Crystal, Space group, Case, Theory, Remark, Result, observed
VTa2NbC4, Cmmm, -, r²SCAN, -, a-axis length 6.212 Å; lattice parameter b 8.805 Å; length of lattice vector c 3.119 Å; ρ 10.78 g/cm^3; mean distance to the closest neighbouring atom 2.182 Å, -
tetragonal CuOSeY, P4/nmm, at 5 GPa, Hartree-Fock, -, cell volume per atom 17 Å³/atom, -
tetragonal AgMg2Sc, P4mm, on the lattice of Mg2ScCu, GGA-PBEsol, -, intrinsic resistivity at 300 K 12 μΩ cm, -
cubic GaGeRu, F-43m, -, SCAN, -, formation energy per atom -0.2 eV atom⁻¹, -
tetragonal GePt3Y, P4mm, -, GAM, -, electronic DOS in a window of about ±0.2 eV centered on the Fermi energy 0.359 states/eV per atom, -
orthorhombic S3W, Pmma, -, HSE, doubtful: it relaxed to a cell whose proportions differ from the given one's by over 8%, formation energy per atom -0.1 eV atom⁻¹, -
monoclinic As2GeO8Sr, C2/m, -, r²SCAN, -, ρ 4.617 g/cm^3; mean distance to the closest neighbouring atom 1.770 Å; a-axis length 7.983 Å; lattice parameter b 5.335 Å; length of lattice vector c 7.415 Å; conventional unit cell angle β 93.97 deg, -
orthorhombic BaGaHgZn2, Imm2, at 2 GPa, r²SCAN, -, calculated VBM–CBM gap 0.0 eV, -
tetragonal AlGaO4Po, I-4m2, -, r²SCAN, -, "lowest zone-centre optic mode frequency (negative when imaginary) 42.40 cm⁻¹; average ε∞ 3.505; n_avg (long-wavelength limit, mean over directions) 1.872", -
hexagonal HgPbSeTe, P-6m2, -, HSE, doubtful: it includes the strain energy of another functional's geometry, formation energy per atom -0.2 eV atom⁻¹, -
orthorhombic GeSe, Cmcm, -, vdW-DF-C09, without LO-TO splitting, highest Γ-point phonon frequency 299 cm⁻¹, "GeSe (gamma, hexagonal layered, P63mc): highest zone-centre phonon = 269 cm⁻¹ (Raman spectroscopy)"
tetragonal Ru2VZn, P4/mmm, -, WC, -, electronic DOS in a window of about ±0.2 eV centered on the Fermi energy 0.697 states/eV per atom; mean Fermi velocity ⟨vF⟩ 3.466 10⁵ m/s, -
monoclinic CdN6, C2, +1.2% uniaxial strain along [100], r²SCAN, -, cell volume per atom 14 Å³/atom, -
LaScS2, P4/mmm, -, SevenNet-0 (machine-learned potential), -, "frequency of the highest optical mode at Γ in the computed cell 282.7 cm⁻¹; E_mix (ref. ScS and LaS, both Fm-3m) 120.3 meV/atom", -
hexagonal HfN2Nb, P6_3/mmc, -, PBEsol+SOC, doubtful, electronic DOS in a window of about ±0.2 eV centered on the Fermi energy 0.477 states/eV per atom, -
TaTi4CN4, P3m1, -, r²SCAN, -, net magnetization 0.2 μB per atom, -
orthorhombic Mg2O3V, Immm, -, optB88-vdW, -, maximum atom-resolved spin moment 2.361 μB, -
rhombohedral LaSeSnY, R3m, -, PET-MAD-S 1.6 (machine-learned potential), -, lowest zone-centre optic mode frequency (negative when imaginary) 96.40 cm⁻¹, -
MgLa2SnO6, R-3, +0.8% uniaxial strain along [0001], optPBE-vdW, -, lowest zone-centre optic mode frequency (negative when imaginary) -40.76 cm⁻¹, -
Ga2Al3N3P2, R3m, -, r²SCAN, -, formation energy per atom -0.7 eV atom⁻¹, -
Ag2MgSnCl6, R3, -, r²SCAN+SOC, -, calculated minimum direct band gap 3.560 eV, -
Zn4SeSPo2, I-4, +3% uniaxial strain along [110], HSEsol, -, calculated minimum direct band gap 1.198 eV; energy difference ΔE with respect to the unstrained lattice 4.571 meV/atom; applied uniaxial stress (σ > 0 for tension) 1.909 GPa, -
trigonal Li2O2Sr, P-3m1, -, GGA-PBEsol, -, C13 54.75 GPa; C33 184.5 GPa; C44 63.44 GPa; Poisson's ratio (Hill) 0.235; longitudinal sound speed in the polycrystalline material 6.469 km/s; aggregate shear-wave velocity VS 3.809 km/s, -
tetragonal GaO4V, I4_1/amd, on the lattice of ScVO4, HSE, -, calculated minimum direct band gap 4.038 eV, -